Calculated properties

Crystal, Symmetry, Case, Functional, Remark, Result, observed
Zr2BC, R-3m, "(10-10) surface, 3.9 Å film", PBE, -, average nearest-neighbor distance 2.280 Å; extent of the slab's atomic coordinates along the surface normal 2.844 Å; smallest interatomic separation 2.137 Å, -
monoclinic Nb4C3N2, C2/m, -, PBE, doubtful: the cell and its end members may not have kept one structure, mixing energy relative to Nb4N5 and Nb4C5 in the I4/m structure -20.04 meV atom⁻¹, -
RbLuSe2, R-3m, "(11-20) surface, 8.3 Å film", HSE06@PBE, -, computed energy gap 3.0 eV, -
3R-ZrCl2, R3m, "2D sheet, 3L", LDA, doubtful, electron affinity (EA) 3.3 eV, -
rhombohedral ordered Ge0.25Si0.75, R3m, "(11-20) slab, H-terminated 7.8 Å slab", PBEsol, -, ionization energy 4.6 eV, -
rhombohedral GeSb2Se4, R3m, "2D sheet, 2L", LDA, -, energy of cleavage 0.4 J/m2, -
orthorhombic CrTaSe4, Pmn21, "2D sheet, thickness 1 layer", rev-vdW-DF2, -, enthalpy of formation -0.6 eV per atom, -
monoclinic NbAs2, C2/m, "(100) slab, 4.0 Å thin film", PBEsol, -, work function 5.0 eV, -
trigonal BaCa2F6, P-3m1, "(10-10) slab, 14.0 Å thin film", HSE06@PBE, -, electron affinity (EA) 1.0 eV, -
monoclinic MgSnO2, Pm, "In_Mg (site 2 of 3), on 1 of 6 sublattice sites", PET-OMat-S+D3(BJ) (machine-learned potential), -, ΔE_sub 3.4 eV, -
monoclinic Al6P2As3Sb, Cm, "(010) slab, 12.1 Å thin film", r2SCAN, -, γ_surf 0.8 J/m2, -
CuNi11Al4, Pm-3m, -, PET-OMat-S (machine-learned potential), -, enthalpy of formation -0.4 eV per atom, -
orthorhombic La2CuO4, Cmce, "Ag_Cu, on 1 of 4 sublattice sites", PET-OMat-S (machine-learned potential), -, ΔE_sub 1.6 eV, -
Ni, Fm-3m, -, PBE, -, N(E) within ~0.4 eV of E_F 1.550 states/eV per atom; spin polarization near the Fermi level -68.38 %; maximum local spin moment 0.654 μB; Drude plasma energy ħω_p averaged over directions 6.949 eV; directionally averaged resistivity–mean free path product 4.176 10⁻¹⁶ Ω m², "ordered moment 0.6 μB (fcc, for Ni, 0 K, neutron diffraction), plasma energy 4.88 eV (Drude fit by eye to infrared optical constants); Ni (Fm-3m): product of resistivity and mean free path 18.3 10⁻¹⁶ Ω m² (film, 295 K, by Fuchs' model, Fuchs-Sondheimer fit of resistivity against thickness)"
trigonal ordered WSe1.5Te0.5, P3m1, "V_Te^{×}, 24-atom supercell, referenced to the pure elements", rev-vdW-DF2, -, energy of formation 2.0 eV, -
tetragonal AgInSe2, -, "(110) slab, 6.4 Å thin film", PBEsol, -, electron affinity (EA) 4.4 eV, -